## ZrC in P6₃/mmc
r2SCAN meta-GGA results
atomic volume: 13.0 Å³/atom
experiment: ZrC (Fm-3m): volume 12.98 Å³/atom (298 K, diffraction)

## SnSSe in P2₁/m, -1.6% isotropic strain within the (100) plane
MACE-MPA-0+D3(BJ) (machine-learned potential) results
atomic volume: 23.3 Å³/atom

## W₂MoSi₆ in C222, uniaxial strain ∥ [100]: +4.5%
MACE-MPA-0 (machine-learned potential) results
atomic volume: 13.8 Å³/atom

## VSnS4 in P3m1, -1.5% biaxial strain in the (0001) plane
MACE-MPA-0+D3(BJ) (machine-learned potential) results
atomic volume: 19.2 Å³/atom

## NaPdPSe₄ in I4/mcm, -0.5% isotropic strain within the (100) plane
PET-OMAD-S (machine-learned potential) results
atomic volume: 25.6 Å³/atom

## ZrN in P6₃/mmc, -1.6% isotropic strain within the (0001) plane
r2SCAN meta-GGA results
atomic volume: 11.8 Å³/atom
experiment: unstrained ZrN (Fm-3m): volume 11.99 Å³/atom (diffraction)

## δ-Ni2Al3 in P-3m1
EAM (force field) results
atomic volume: 15.7 Å³/atom

## CdZnSeTe in Pmm2, -0.8% isotropic strain within the (100) plane
SevenNet-l3i5+D3(BJ) (machine-learned potential) results
atomic volume: 28.1 Å³/atom